Calculated properties

BrHILa (P-3m1, trigonal) / r2SCAN+D3(BJ) / ρ: 5.202 g/cc / average nearest-neighbor distance: 2.777 angstrom / unit-cell parameter a: 4.158 angstrom / length of lattice vector c: 14.78 angstrom / average La-site bond length (3 nearest neighbors): 2.401 angstrom
CsHgTlCl6 (P312) / DFT (r2SCAN) / effective mass of electrons: 1.03 m_e
Ni7Pt2 (P-62m, hexagonal) / BLYP / DOS within ~0.2 eV of E_F: 1.742 states/eV per atom / spin polarisation in the vicinity of the Fermi level: -75.58 % / largest local spin magnetic moment μ_spin: 0.751 μB
As3GaIn3Sb (Cm, monoclinic) / PET-MAD-S 1.6+D3(BJ) (machine-learned potential) / E_f: -0.30 eV per atom
C12H16CdN2O8 (C2/m) / r2SCAN+D3(BJ)-ATM / E_f: -0.58 eV per atom
CoPd7 (Fm-3m) / hybrid DFT (HSE06) / bulk modulus B: 168 GPa
PbMn4Se2Te3 (I-4m2) / WC / DOS within ~0.2 eV of E_F: 0.163 states/eV per atom / spin polarisation in the vicinity of the Fermi level: -52.85 % / largest local spin magnetic moment μ_spin: 4.770 μB
CoZn3 (I4/mmm, tetragonal) / MACE-MPA-0 (machine-learned potential) / E_f: -0.03 eV per atom
zircon-type scandium vanadate (I4_1/amd, tetragonal), under uniaxial strain of -2.4% in the [001] direction / DFT (PBEsol) / onset energy of strong light absorption (abs. coeff. 10/μm): 3.590 eV / optical reflectance for 589 nm light: 19.25 % / refractive index at 589 nm: 2.563 / imaginary refractive index (589 nm): 0.000 / refractive index at 193 nm: 2.622 / imaginary refractive index (193 nm): 1.720
In2N4ScY (R3m, rhombohedral), under biaxial strain of +3% in the (0001) plane / MACE-MPA-0 (machine-learned potential) / E(ε) − E(0): 24.47 meV/atom / half-trace of the in-plane stress tensor (compression negative): 9.487 GPa
Cd2Mg3Se6Zn (P-4m2, tetragonal) / DFT (r2SCAN) / V/N: 26.5 Å³/atom
EuPd5 (P6/mmm), on the lattice of EuNi5 / DFT (PBEsol) / magnetic moment per atom: 1.09 μB per atom
Mg3STe4Zn2 (R3m, rhombohedral) / PET-OMAD-S (machine-learned potential) / E_f: -0.67 eV per atom
Ge2LaMnPd (I-4m2, tetragonal), ↑↑ spin arrangement / WC / DOS within ~0.4 eV of E_F: 0.555 states/eV per atom / spin polarisation in the vicinity of the Fermi level: -2.95 % / largest local spin magnetic moment μ_spin: 3.277 μB
CaClI (C2/m, monoclinic) / r2SCAN+rVV10 / V/N: 34.3 Å³/atom
indium nitride (P-6m2, hexagonal) / DFT-LDA / V/N: 12.6 Å³/atom; vs measured: InN (P63mc): volume 15.39 Å³/atom (diffraction)
Bi2Cr2Ra (I4/mmm, tetragonal), under an applied pressure of 2 GPa / DFT (r2SCAN) / unit-cell parameter a: 4.813 angstrom / length of lattice vector c: 12.49 angstrom / ρ: 8.586 g/cc / average nearest-neighbor distance: 3.006 angstrom / minimum distance from Ra to its nearest neighbors: 3.792 angstrom / maximum first-shell Ra–neighbour separation r_max: 3.942 angstrom
Ru4CuGa5 (P4/mmm) / DFT-LDA / DOS within ~0.2 eV of E_F: 0.641 states/eV per atom
AlCuMg2S4 (I-42m, tetragonal) / DFT (PBEsol) / lowest zone-centre optic mode frequency (negative when imaginary): 87.02 1/cm
Pd6STe5 (R32, rhombohedral) / SevenNet-0 (machine-learned potential) (remark: doubtful: it relaxed to a cell whose proportions differ from the given one's by over 8%) / E_f: -0.34 eV per atom
LaPt3 (Pm-3m, cubic) / hybrid DFT (HSE06) / DOS within ~0.2 eV of E_F: 0.356 states/eV per atom / Fermi-surface average of v_F: 6.912 10⁵ m/s
Ag2Al5Cu2Ni (Cm, monoclinic) / hybrid DFT (HSE06) / calculated energy band gap: 0.00 eV
GaI4In2Li (P2/m, monoclinic) / DFT (PBEsol) / ρ: 4.918 g/cc / average nearest-neighbor distance: 3.161 angstrom / unit-cell parameter a: 7.875 angstrom / cell length b: 4.518 angstrom / length of lattice vector c: 8.148 angstrom / angle between the a and c axes of the conventional cell: 108.6 deg
O6PtSr2Ti (I4/m, tetragonal) / hybrid DFT (HSE06) / calculated energy band gap: 2.53 eV